Simulation summary

crystal & symmetry & system & method & result & expt. \\
\hline
Na1 Tl6 & P$\bar{6}$m2 & - & DFT (r2SCAN) & atomic volume 31.1 Å^3/atom & - \\
KNaSn2O3 & P1 & - & DFT-PBEsol & formation energy from the elements -1.43 eV/atom & - \\
Cs1 In1 O2 & R$\bar{3}$m & temperature: 300, carriers: electrons, doping: 20 & DFT (r2SCAN) & longitudinal elastic constant supplied to AMSET 156 GPa & - \\
Fe1 Nb1 P1 & Pnma & - & DFT (r2SCAN) & rms Fermi velocity 2.51 10⁵ m/s & - \\
Mo1 Sb1 Ti4 & Cmmm & - & DFT (r2SCAN) & theoretical density 6.62 g cm⁻³; cohesive energy 4.71 eV/atom; density of states at the Fermi level 0.875 per eV per atom & - \\
Ca1 Cl2 I4 Zr2 & P$\bar{3}$m1 & temperature: 300 & r2SCAN+rVV10 & highest directional κ$_L$ at 300 K (r2SCAN+vdW) 8.8 W/mK; smallest eigenvalue of the κ$_L$ tensor at 300 K (r2SCAN-BTE) 0.41 W/mK; lattice thermal conductivity anisotropy κ$_{max}$/κ$_{min}$ at 300 K (dispersion-corrected r2SCAN) 21.6; average lattice thermal conductivity κ$_L$ at 300 K without isotope scattering (Boltzmann transport equation, r2SCAN) 6.04 W/mK; mean fractional phonon linewidth ⟨Γ/ω⟩ at T = 300 K from vdW-corrected r²SCAN 1.4 %; Wigner coherence term as a fraction of the total lattice thermal conductivity at 300 K (r2SCAN, Boltzmann transport) 1 % & - \\
CuCd2I5 & Cmcm & - & r2SCAN+rVV10, averaged at 300 K & ⟨m$_h$*⟩ 1.67 m0 & - \\
Cr1 Ge1 In1 S4 & P2/m & - & DFT (r2SCAN) & magnetic moment 0.00 μB/atom & - \\
Cl2 Se3 Tl2 & C2 & - & r2SCAN+rVV10 & formation energy from the elements -0.66 eV/atom & - \\
Se2 Ti1 & R$\bar{3}$m & - & DFT (r2SCAN) & formation energy from the elements -1.28 eV/atom & - \\
rock salt CuBr & - & - & DFT (r2SCAN) & atomic volume 19.2 Å^3/atom & CuBr (F-43m): volume = 23.03 Å³/atom (diffraction) \\
Be1 F1 H1 O1 & Pna2$_1$ & - & DFT (r2SCAN) & formation energy from the elements -2.48 eV/atom & - \\